{"formula": "In5 Sr1", "sg": "P6/mmm, #191", "xc": "r²SCAN", "remark": "without LO-TO splitting", "top optical phonon [cm⁻¹]": 126}
{"formula": "TiPtCu4", "sg": "F-43m", "case": "+4.5% shear strain between [110] and [001]", "xc": "EAM (force field)", "remark": "without LO-TO splitting", "top optical phonon [cm⁻¹]": 412}
{"formula": "Mn3 Nb2 V1", "sg": "P4/mmm, #123", "case": "+1% isotropic strain within the (110) plane", "xc": "MACE-MPA-0 (machine-learned potential)", "remark": "without LO-TO splitting", "top optical phonon [cm⁻¹]": 271}
{"formula": "Hg3 La2 Sr1", "sg": "P4/mmm, #123", "case": "under +1.5% shear between [100] and [001]", "xc": "GGA-PBEsol", "remark": "without LO-TO splitting", "top optical phonon [cm⁻¹]": 108}
{"formula": "B2 nickel monoaluminide", "case": "under +6.75% shear between [001] and [110]", "xc": "optB88-vdW", "remark": "without LO-TO splitting", "top optical phonon [cm⁻¹]": 330}
{"formula": "F8 O1 W2", "sg": "C2/m, #12", "case": "+2.4% isotropic strain within the (001) plane", "xc": "rVV10", "remark": "without LO-TO splitting", "top optical phonon [cm⁻¹]": 805}
{"formula": "NaO3", "sg": "P21", "case": "+0.5% uniaxial strain along [001]", "xc": "GGA-PBEsol", "remark": "without LO-TO splitting", "top optical phonon [cm⁻¹]": 1066}
{"formula": "CaMg2Ag2", "sg": "I4/mmm", "xc": "GGA-PBEsol", "remark": "without LO-TO splitting", "top optical phonon [cm⁻¹]": 279}
{"formula": "fluorite-type PtSn₂", "case": "-1% isotropic strain within the (111) plane", "xc": "r²SCAN", "remark": "without LO-TO splitting", "top optical phonon [cm⁻¹]": 146}
{"formula": "SiSn", "sg": "P63mc", "case": "-0.5% biaxial strain in the (0001) plane", "xc": "MACE-MPA-0 (machine-learned potential)", "remark": "without LO-TO splitting", "top optical phonon [cm⁻¹]": 309}
{"formula": "Au1 Ba1 La1 S2 Se1", "sg": "Cmcm, #63", "xc": "GGA-PBEsol", "remark": "without LO-TO splitting", "top optical phonon [cm⁻¹]": 259}
{"formula": "Zn2SeTe", "sg": "R3m", "xc": "DFT-LDA", "remark": "without LO-TO splitting", "top optical phonon [cm⁻¹]": 240}
{"formula": "Hf3PbO8", "sg": "Immm", "xc": "GGA-PBEsol", "remark": "without LO-TO splitting", "top optical phonon [cm⁻¹]": 754}
{"formula": "Al1 In3 P3 Sb1", "sg": "Pmm2, #25", "case": "+3% biaxial (100) strain at constant perpendicular cell length", "xc": "PET-OMat-S+D3(BJ) (machine-learned potential)", "remark": "without LO-TO splitting", "top optical phonon [cm⁻¹]": 357}
{"formula": "Pd2 Pt1 Sn1", "sg": "P4/mmm, #123", "case": "-1.5% isotropic strain within the (001) plane", "xc": "MACE-MPA-0 (machine-learned potential)", "remark": "without LO-TO splitting", "top optical phonon [cm⁻¹]": 193}
{"formula": "HfZrZn", "sg": "P63/mmc", "xc": "PET-OMat-S (machine-learned potential)", "remark": "without LO-TO splitting", "top optical phonon [cm⁻¹]": 174}
{"formula": "In1 O2 Ti4 Zn1", "sg": "P6̄m2, #187", "case": "-2.4% isotropic strain within the (101̄0) plane", "xc": "GGA-PBEsol", "remark": "without LO-TO splitting", "top optical phonon [cm⁻¹]": 535}
{"formula": "CrO₂ (chromium dioxide)", "sg": "Fm3̄m, #225", "case": "cell parameters taken from WO₂", "xc": "DFT-LDA", "remark": "without LO-TO splitting", "top optical phonon [cm⁻¹]": 484, "measured": "unstrained CrO2 (P42/mnm): highest zone-centre phonon = 682 cm⁻¹ (polarized Raman spectroscopy)"}
{"formula": "Ca2 S3 Y1", "sg": "P3̄m1, #164", "xc": "PET-OMat-S (machine-learned potential)", "remark": "without LO-TO splitting", "top optical phonon [cm⁻¹]": 295}
{"formula": "Al2 Mg1 Se4", "sg": "I4̄2m, #121", "xc": "rev-vdW-DF2", "remark": "without LO-TO splitting", "top optical phonon [cm⁻¹]": 406}
{"formula": "Bi2 Br1 I1 Se2", "sg": "Pm, #6", "case": "uniaxially strained by +2.4% along [001]", "xc": "DFT-LDA", "remark": "without LO-TO splitting", "top optical phonon [cm⁻¹]": 178}
{"formula": "B2 TiRu", "sg": "Pm-3m", "case": "-4.5% uniaxial strain along [111], other dimensions held", "xc": "HSE", "remark": "without LO-TO splitting", "top optical phonon [cm⁻¹]": 280}
{"formula": "Al1 La2 Lu1 S6", "sg": "R3, #146", "xc": "GGA-PBEsol", "remark": "without LO-TO splitting", "top optical phonon [cm⁻¹]": 368}
{"formula": "W5Mo4", "sg": "C2/m", "xc": "MACE-MPA-0 (machine-learned potential)", "remark": "without LO-TO splitting", "top optical phonon [cm⁻¹]": 254}